AgPtB in P3̄m1, -2% [112̄0] uniaxial strain | HSE12s | calculated E_g 0.00 eV
NbPt₂S₃Se₃ in Cm | PBEsol+DMFT | calculated E_g 0.00 eV
TiTaCo₃Ag in R3m | DFT-HSE06 | calculated E_g 0.00 eV
MgC₂ (magnesium dicarbide) in C2/m | DFT-PBEsol | calculated E_g 2.12 eV
B-type yttrium sesquioxide, +1.5% (010) biaxial strain | TPSS | calculated E_g 4.07 eV [expt.: unstrained Y2O3 (cubic bixbyite, Ia-3): optical gap = 5.71 eV (powder, diffuse reflectance)]
Ga₅Al₂P₃Sb₄ in R3m, +1% (0001) biaxial strain | DFT-PBEsol | calculated E_g 0.00 eV
HfZr₂Pt₄Bi₄ in I4̄2m, fixed HfZr₂Pt₄Sb₄ cell | DFT-PBEsol | calculated E_g 0.30 eV
Ag₂SnSiTe₄ in P1 | DFT-HSE06 | calculated E_g 0.40 eV
GdBiSO₂ in Cm | DFT-r2SCAN | calculated E_g 1.96 eV
IrSi2 in Fm-3m | WC | calculated E_g 0.00 eV
Ir₂Rh₃Ag in P3m1 | optB88-vdW | calculated E_g 0.00 eV
MoCo₃Si₅ in P3m1, fixed MoPt₃Si₅ cell | DFT (LDA) | calculated E_g 0.00 eV